Computed values

Pb6S3SeTe2 in P3m1, no. 156 by DFT-PBEsol -> reciprocal of the direction-averaged inverse hole effective mass 0.305 mₑ
ordered SrHf0.5Ti0.5O3 in Amm2, no. 38 by WC -> average volume per atom 13.0 Å³/atom
KBiHf2O6 in I-42m by r2SCAN+rVV10 -> average volume per atom 13.4 Å³/atom
ordered Mg0.25Cd0.5Zn0.25O in P3m1, no. 156 by r2SCAN+D4 -> electron effective mass 0.17 mₑ
AgLiTa2O6 in R3, no. 146 by optB88-vdW -> electron effective mass 0.86 mₑ
Sn in Pm-3m by PET-OMat-S (machine-learned potential) -> average volume per atom 29.4 Å³/atom; vs experiment: Sn (I41/amd): volume = 27.06 Å³/atom (298 K, diffraction)
Sr2ZrTiO6 in Amm2 by rigid-ion Morse (force field) (remark: doubtful; without LO-TO splitting) -> top zone-centre optical mode 963 cm^-1
Na2CoAlO4 in C2/m, no. 12 by DFT-PBEsol -> ΔE_f -2.01 eV per atom
NiAs-type NiBi, biaxial ε_∥ = -0.8%, (11-20) plane by DFT-PBEsol -> a 4.090 Å, c lattice constant 5.128 Å, crystallographic density D_x 11.87 g/cm³, nearest-neighbor distance averaged over all atoms 2.625 Å, shortest center-to-vertex distance in the Ni coordination polyhedron 2.564 Å, longest Ni bond length in the first coordination shell 2.700 Å; vs experiment: unstrained NiBi (NiAs type, P63/mmc): a = 4.07, c = 5.35 Å
MgAg in R-3m, no. 166 by r2SCAN+D4 -> average volume per atom 18.3 Å³/atom; vs experiment: MgAg (Pm-3m): volume = 18.16 Å³/atom (diffraction)
ordered Sn0.25Ge0.5Si0.25O2 in Cmmm, no. 65, uniaxial strain ∥ [100]: -1% by DFT-PBEsol -> average volume per atom 9.6 Å³/atom
PdAg2Cu3Sn2 in Pm, no. 6, uniaxial strain ∥ [100]: -0.8% by DFT (LDA) -> density of states within about 0.2 eV of the Fermi energy 0.297 states/eV per atom, tension-positive uniaxial stress -0.719 GPa
MoSeTe in Pmmn, no. 59 by rev-vdW-DF2 -> reciprocal of the direction-averaged inverse hole effective mass 1.478 mₑ, highest zone-center phonon frequency of the computed cell 312.9 cm^-1, relative energy vs. Pm ordering -8.685 meV per atom
AgBiSe2 in P4/mmm, no. 123 by DFT-PBEsol -> density of states within about 0.2 eV of the Fermi energy 0.261 states/eV per atom
ZrSi2O6 in C222, no. 21, under biaxial strain of -4.5% in the (100) plane, other dimensions fixed by DFT (LDA) (remark: doubtful) -> reciprocal of the direction-averaged inverse hole effective mass 1.647 mₑ
Y2InN3 in P-3m1, no. 164 by DFT-PBEsol -> average volume per atom 13.7 Å³/atom
YAl5N6 in P3m1, no. 156 by DFT (LDA) -> calculated bandgap 2.53 eV
ordered Zn0.5Cd0.5Se in P3m1, no. 156 by DFT-PBEsol -> average volume per atom 25.2 Å³/atom
SnSiO4 in Pnc2 by DFT-PBEsol -> lowest zone-centre optic mode frequency (negative when imaginary) 161.7 cm^-1, mean electronic dielectric constant ε_∞ 4.173, long-wavelength index of refraction (isotropic average) 2.043
CuIn in Pm-3m, no. 221 by SCAN -> average volume per atom 16.8 Å³/atom
BaPbTi2O6 in Amm2 by PET-OMat-S (machine-learned potential) -> average volume per atom 13.3 Å³/atom
Mg3Cd5Te8 in Amm2, Amm2 order with 38% unlike pairs by HSE06@PBE -> calculated minimum direct energy gap 1.833 eV
ordered Ba0.5Ca0.5TiO3 in P4/mmm, no. 123, ordered, space group P4/mmm, 33% unlike pairs by rigid-ion Morse (force field) -> average volume per atom 12.1 Å³/atom
Ba3SnS4 in Pm-3m by B3LYP -> calculated minimum direct energy gap 2.091 eV
TiIrCo2 in P4/mmm, no. 123, biaxial ε_∥ = +0.5%, (110) plane by DFT-r2SCAN -> ε_zz (z normal to the (110) plane) -0.304 %
CoPtTe2 in P-3m1, no. 164 by DFT-PBEsol -> density of states within about 0.2 eV of the Fermi energy 0.763 states/eV per atom, avg. Fermi velocity v_F 4.033 10⁵ m/s
TaWMo2C4 in P-6m2, no. 187, uniaxial strain ∥ [1-100]: -3% by PET-OMat-S (machine-learned potential) -> average volume per atom 12.3 Å³/atom
ordered Sc0.5In0.5N in R-3m, no. 166, biaxial ε_∥ = +1.6%, (0001) plane by DFT (LDA) -> calculated minimum direct energy gap 2.301 eV
La2ScAlO6 in I4/m by DFT-PBE (remark: doubtful: it includes the strain energy of another functional's geometry) -> ΔE_f -3.42 eV per atom
Ti5Nb in Pmmm, no. 47 by LDA (VWN) -> calculated bandgap 0.00 eV
PtIn2 in Fm-3m, no. 225 by optB88-vdW -> calculated bandgap 0.00 eV
Sr2Ge in P63/mmc, no. 194 by SevenNet-0 (machine-learned potential) -> bulk modulus B 29 GPa